CaNiH3BP2O10 (C2/c): theory against experiment

### Volume
| source | value | notes |
|---|---|---|
| r2SCAN+U | 9.76 Å³/atom | calculated |
| experiment | 9.76 Å³/atom | 295 K, diffraction |